Highest zone-center phonon (calculated without LO-TO splitting): theory against experiment

Ta4AlC3 MAX phase: experiment: 685 cm⁻¹ (α, highest Raman-active mode, E1g, Raman spectroscopy) | calculated: HSE06 701 cm⁻¹; BLYP 638 cm⁻¹; r²SCAN+D3 688 cm⁻¹; LDA 703 cm⁻¹; r²SCAN 680 cm⁻¹; PBEsol 692 cm⁻¹; HSEsol 714 cm⁻¹; PBE 671 cm⁻¹
K3Cu(CN)4 (R3c): experiment: 2094 cm⁻¹ (polarized infrared spectroscopy) | calculated: r²SCAN+D3(BJ)-ATM 2148 cm⁻¹; PBEsol 2100 cm⁻¹; r²SCAN 2145 cm⁻¹
Ca2CuO3 (Immm): experiment: 670 cm⁻¹ (powder, FTIR transmission) | calculated: PET-OMat-S (machine-learned potential) 627.5 cm⁻¹; CHGNet 0.3.0 (machine-learned potential) 599.9 cm⁻¹; PET-OMAD-S (machine-learned potential) 650.2 cm⁻¹; HSE06 648.9 cm⁻¹; r²SCAN+U 675 cm⁻¹; PBEsol+U 670 cm⁻¹; r²SCAN 659.2 cm⁻¹; PBEsol 654.7 cm⁻¹
α-AgVO3: experiment: 930 cm⁻¹ (powder, ATR-FTIR) | calculated: r²SCAN 911 cm⁻¹
pyrite-type MnTe2: experiment: 183 cm⁻¹ (single crystal, polarised Raman scattering) | calculated: r²SCAN+rVV10 174 cm⁻¹
WSe2 (P63/mmc): experiment: 310 cm⁻¹ (resonant Raman scattering) | calculated: HSE06+D3 329 cm⁻¹
TaAs (I41md): experiment: 260.9 cm⁻¹ (non-centrosymmetric body-centred tetragonal, single crystal, 300 K, polarized Raman scattering); 261 cm⁻¹ (at room temperature, by polarised Raman scattering, on a single crystal) | calculated: PBEsol 258.5 cm⁻¹; AM05 260 cm⁻¹; HSE06 262.4 cm⁻¹; PET-OMat-S (machine-learned potential) 254 cm⁻¹; r²SCAN 258.1 cm⁻¹; HSE12s 264.9 cm⁻¹; PBE 250.7 cm⁻¹; SOGGA11 243.5 cm⁻¹
Li4NH (I41/a): experiment: 775 cm⁻¹ (powder, Raman spectroscopy) | calculated: r²SCAN+D4 907.4 cm⁻¹; r²SCAN 903.8 cm⁻¹; PBE 891.4 cm⁻¹; PBEsol 897 cm⁻¹